First-principles data

At the DFT (LDA) level, a sheet of MoSeTe (P-3m1) (5 layers) (remark: doubtful) shows an electron affinity χ of 4.0 eV. According to r²SCAN+D3(BJ), a (110)-oriented surface of Li2ClF (P4/mmm) (16.5 Å film) has an electron affinity χ of 0.8 eV. According to rev-vdW-DF2, a 2D form of alpha-germanium selenide (Pnma) (2 layers) has an electron affinity χ of 3.7 eV. Experiment gives GeSe (Pnma) an electron affinity of 4.27 eV (ionisation energy less the band gap). At the DFT-PBEsol level, a (11-20)-oriented surface of AlScN2 (P3m1) (5.0 Å film) shows an electron affinity χ of 2.6 eV. At the DFT (LDA) level, a (11-20)-oriented surface of GeSi3 (P3m1) (9.6 Å film, hydrogen-capped) shows an electron affinity χ of 3.6 eV. At the DFT-PBEsol level, the (001) surface of InAs (Pa-3) (3.8 Å film) shows an electron affinity χ of 3.7 eV. Measurements on InAs (F-43m) find an electron affinity of 4.9 eV (300 K). According to DFT-r2SCAN, the (010) surface of In3PAsSb (Cm) (8.7 Å film) has an electron affinity χ of 3.8 eV. According to PBE0@PBE, a 2D form of InBr (indium(I) bromide) (Cmcm) (2 layers) has an electron affinity χ of 2.5 eV. At the DFT-PBE level, a 2D form of B2CSe (R3m) (2 layers) (remark: doubtful) shows an electron affinity χ of 3.4 eV. According to DFT-PBEsol, a sheet of PtTe2 has an electron affinity χ of 4.0 eV. According to DFT (LDA), the (11-20) surface of wurtzite ZnS (P63mc) (5.8 Å film) has an electron affinity χ of 3.9 eV. As measured, ZnS (zincblende, F-43m) has an electron affinity of 3.9 eV. At the WC level, a (100)-oriented surface of Ga4InAs5 (Imm2) (6.2 Å film) shows an electron affinity χ of 4.5 eV. According to DFT-PBE, a (010)-oriented surface of SnBaO2 (P2_1/c) (16.4 Å film) has an electron affinity χ of 1.1 eV. According to DFT-r2SCAN, a (010)-oriented surface of Zn5HgTe6 (Cm) (6.5 Å film) has an electron affinity χ of 3.6 eV. At the DFT (LDA) level, the (11-20) surface of ScInAl2N4 (P3m1) (5.0 Å film) shows an electron affinity χ of 3.9 eV. According to PBE0@PBE, a 2D form of GaS (gallium(II) sulfide) has an electron affinity χ of 3.1 eV.